Computed values

Al2Ga6Hf (P6/mmm) | SevenNet-0 (machine-learned potential) | lowest zone-centre optic mode frequency (negative when imaginary) -37.69 cm⁻¹
CoMn (P4/mmm) | DFT-PBEsol (remark: not the ground state; doubtful) | magnetization M 0.39 μB/atom
Cd5FeZr6 (Immm), under 4 GPa pressure | DFT-PBEsol | calculated band gap 0.00 eV
BiKSTe (P2_1/m) | DFT-r2SCAN (remark: doubtful: a label or description may not fit the structure that was computed) | calculated band gap 1.43 eV
InPd4 (Imma) | PET-OMat-S (machine-learned potential) | volume per atom 16.5 Å3/atom
Pt3Ta (Pm-3m) | DFT-HSE06 | calculated band gap 0.00 eV
CZTS (Fmm2) | DFT-PBEsol (remark: doubtful: it relaxed to a cell whose proportions differ from the given one's by over 8%) | volume per atom 19.4 Å3/atom [measured: Cu2ZnSnS4 (I-4): volume = 20.02 Å³/atom (293 K, diffraction)]
Al2Fe2Ir2MnTi (P-4m2), P-4m2 ordering, 100% unlike pairs | DFT-PBEsol | unit cell dimension a 4.153 angstrom | cell length c 5.863 angstrom | theoretical density 10.72 g/cm³ | mean distance to the closest neighbouring atom 2.530 angstrom
Al3CeIn5Pd2 (Cm), (100) plane strained biaxially by -1.5% | PET-OMat-S (machine-learned potential) | volume per atom 21.4 Å3/atom
NiPtAl2 (P4/mmm) | PET-OMat-S (machine-learned potential) | volume per atom 13.5 Å3/atom
Ge8PdPt3 (Pm-3m) | TM | heat of formation -0.27 eV atom⁻¹
Fe3Co2Pt (P-3m1), on the lattice of Fe3Co2Ni | DFT-r2SCAN | electronic DOS in a window of about ±0.2 eV centered on the Fermi energy 0.861 states/eV per atom | near-EF spin polarization -70.30 % | largest local magnetic moment (spin contribution) 3.023 Bohr magnetons